{"compound": "NiPb2O4", "space_group": "P-1, triclinic", "method": "r²SCAN+U", "formation energy per atom [eV/atom]": -1.15}
{"compound": "chalcopyrite CuInS2", "space_group": "I-42d", "experimental value": "formation enthalpy -221.7 kJ/mol", "method": "r2SCAN", "formation energy per atom [eV/atom]": -0.65}
{"compound": "CrHS2", "space_group": "R3m, rhombohedral", "method": "PBE", "formation energy per atom [eV/atom]": -0.48}
{"compound": "vanadium monosulfide", "space_group": "Pmmn, orthorhombic", "experimental value": "VS (phase not stated): formation enthalpy -0.974 eV/atom (298 K)", "method": "r²SCAN+rVV10", "formation energy per atom [eV/atom]": -1.23}